When Ce2InGe2 (P4/mbm) is measured, the volume is 25.06 Å³/atom (diffraction). Calculations on Ce2InGe2 (P4/mbm) with GGA-PBEsol yield a cell volume per atom of 23 A^3/atom.

Measurements on NbPd3 (I4/mmm) find a volume of 15.01 Å³/atom (diffraction). Calculations on NbPd₃ intermetallic (No. 59) with PET-OMat-S (machine-learned potential) yield a cell volume per atom of 16 A^3/atom.

With GGA-PBEsol, we obtain for Hf₃Zr₄Sc₅Co₂Bi₄ (No. 38) a cell volume per atom of 21 A^3/atom.

With r2SCAN meta-GGA, we obtain for vanadium molybdenum carbide (VMoC) (No. 156) a cell volume per atom of 12 A^3/atom.

In the lab, Mn2V2O7 (C2/m) shows a volume of 12.85 Å³/atom (diffraction). With HSE06 hybrid DFT, we obtain for beta-Mn₂V₂O₇ a cell volume per atom of 13 A^3/atom.

Calculations on manganese cobalt telluride (MnCo₄Te₆) (No. 148) with HSE06 hybrid DFT (remark: not the ground state; doubtful) yield a cell volume per atom of 21 A^3/atom.

Calculations on W4O6I5Br3 (P1) with rev-vdW-DF2 yield a cell volume per atom of 25 A^3/atom.

Calculations on sodium tantalum nitride (NaTaN₂) (No. 122) with vdW-DF3-opt1 yield a cell volume per atom of 15 A^3/atom.

With PET-OMat-S (machine-learned potential), we obtain for Na₂SnICl₃ (No. 38) a cell volume per atom of 30 A^3/atom.

With r2SCAN+rVV10, we obtain for Hf₄Ru₃Ir intermetallic (No. 139) a cell volume per atom of 17 A^3/atom.

Calculations on barium calcium oxide (BaCa₂O₃) (No. 164) with rigid-ion Morse (force field) yield a cell volume per atom of 16 A^3/atom.

With PET-OMAD-S (machine-learned potential), we obtain for La8AuZn2 (C2/m) a cell volume per atom of 29 A^3/atom.

Calculations on Al4PSb3 (Cm) with GGA-PBEsol yield a cell volume per atom of 27 A^3/atom.

Calculations on MoPd₃ intermetallic (No. 166) with GGA-PBEsol yield a cell volume per atom of 15 A^3/atom.

Calculations on Zr2Te5S (Pm) with r2SCAN+D3(BJ) yield a cell volume per atom of 28 A^3/atom.

Calculations on PdCuAg₃Au₃ intermetallic (No. 5) with PET-OMAD-S (machine-learned potential) yield a cell volume per atom of 16 A^3/atom.

Calculations on CaPbGeO₄ (No. 43) with BEEF-vdW yield a cell volume per atom of 16 A^3/atom.

Calculations on ordered Zr₀.₈Ti₀.₂C (No. 139) with r2SCAN meta-GGA yield a cell volume per atom of 13 A^3/atom.

With r2SCAN meta-GGA, we obtain for In3PAs2 (Imm2) a cell volume per atom of 28 A^3/atom.

With SOGGA11, we obtain for Cu₆BiPS₈ (No. 216) a cell volume per atom of 19 A^3/atom.

Calculations on CuAlSTe (No. 9) with PET-OMat-S (machine-learned potential) yield a cell volume per atom of 23 A^3/atom.

Calculations on FrInO2 (I-42d) with PET-MAD-S 1.6 (machine-learned potential) yield a cell volume per atom of 22 A^3/atom.

In the lab, SrGa2O4 (P21/c) shows a volume of 14.42 Å³/atom (diffraction). With MACE-MPA-0 (machine-learned potential), we obtain for strontium gallium oxide (SrGa₂O₄) (No. 227) a cell volume per atom of 13 A^3/atom.

Calculations on CaMgAg₅ intermetallic (No. 119) with BEEF-vdW yield a cell volume per atom of 21 A^3/atom.